Q: What does HSE06 hybrid DFT give for Tl2SeO4 (Pnma) (remark: it relaxed far from the starting structure)?
A: The unit-cell parameter a is 8.213 Å, the unit cell dimension b is 5.929 Å and the lattice parameter c is 11.656 Å.
In experiments on Tl2SeO4 (Pnma), a = 7.927, b = 6.086, c = 10.934 Å (291 K, diffraction, on the paper's own axes).

Task: estimate the revPBE+D3 result for hexagonal yttrium monoaluminate.
Answer: unit-cell parameter a 3.448 Å and lattice parameter c 11.448 Å
In the lab, it shows a = 3.68, c = 10.52 Å (diffraction).

Q: What does vdW-DF-cx give for rock-salt LaP (Fm-3m)?
A: The unit-cell parameter a is 5.993 Å.
Experiment gives it a = 6.025 Å (NaCl type).

Task: estimate the OFR2 result for chalcopyrite CuGaSe2 (I-42d).
Answer: unit-cell parameter a 5.571 Å and lattice parameter c 11.054 Å
When it is measured, a = 5.6 Å (experimental value quoted from Hahn et al.).

Q: What does r2SCAN meta-GGA give for hexacarbonylchromium(0) (Pnma)?
A: The unit-cell parameter a is 11.619 Å, the unit cell dimension b is 11.035 Å and the lattice parameter c is 6.284 Å.
Experiment gives it a = 11.474, b = 10.894, c = 6.189 Å (11 K, diffraction, on the paper's own axes).

Q: What does rev-vdW-DF2 give for Au2HfAl (Fm-3m)?
A: The unit-cell parameter a is 6.580 Å.
Measurements on it find a = 6.55 Å (Cu2AlMn type, from two-phase alloy of this nominal composition, X-ray powder diffraction).

Task: estimate the r2SCAN+rVV10 result for Cu2CoSnS4 (I-42m).
Answer: unit-cell parameter a 5.353 Å and lattice parameter c 10.665 Å
When Cu2CoSnS4 (I-42m) is measured, a = 5.402 Å (tetragonal).

Task: estimate the optB88-vdW result for Pb3Sc5 (P63/mcm).
Answer: unit-cell parameter a 8.515 Å and lattice parameter c 6.164 Å
Measurements on Pb3Sc5 (P63/mcm) find a = 8.467, c = 6.158 Å (diffraction).